First-principles data

Compound & Symmetry & Case & Method & Remark & Result & experiment \\
\hline
hcp Cu & P63/mmc & (0001) surface, 8.3 Å film & PBE & - & density of states within about 0.2 eV of the Fermi level 0.352 states/eV per atom & - \\
Cd2HgTe3 & I-4m2 & - & HSE06@PBE & - & calculated widest gap near the Fermi level 0.977 eV; calculated gap between filled and empty levels 0.977 eV & - \\
Ga$_{3}$In$_{3}$S$_{3}$TeSe$_{2}$ & - & 2D slab & PBE & doubtful & electron affinity 3.69 eV & - \\
lithium strontium iridium oxide (LiSr$_{3}$IrO$_{6}$) & No. 167 & - & LDA & - & net moment 0.12 μB per atom & - \\
MnBiSbTe4 & - & Si substituting for Sb in a sheet, 1 in 4 & PBEsol & doubtful & work function 4.44 eV & - \\
hafnium zirconium nitride (HfZr$_{2}$N$_{3}$) & No. 12 & (100) facet, 13.7 Å thick film & PBE & - & mean distance to the nearest neighbour 2.222 Å; distance between the film's outermost nuclei 11.59 Å; shortest distance between two atoms 2.132 Å & - \\
hexagonal ditantalum nitride & No. 162 & - & PBE & - & energy of formation -0.92 eV per atom & formation enthalpy -270.7 kJ/mol (298.15 K, combustion bomb calorimetry) \\
AlN & Fm-3m & (001) surface, 14.2 Å film & r2SCAN & - & mean distance to the nearest neighbour 2.010 Å; distance between the film's outermost nuclei 12.20 Å; shortest distance between two atoms 1.992 Å & - \\
MoNbSe$_{3}$Te & No. 156 & - & LAK & - & density of states within about 0.4 eV of the Fermi level 0.396 states/eV per atom & - \\
HfTaSi & Fmmm & - & PBE & - & volume 17.3 Å³ per atom & - \\
(100) GaCu$_{2}$BSe$_{4}$ surface & No. 82 & 10.7 Å thick film & LDA & - & ionization potential 5.49 eV & - \\
mercury zinc selenide (HgZn$_{5}$Se$_{6}$) & No. 6 & - & PBEsol & - & energy of formation -0.57 eV per atom & - \\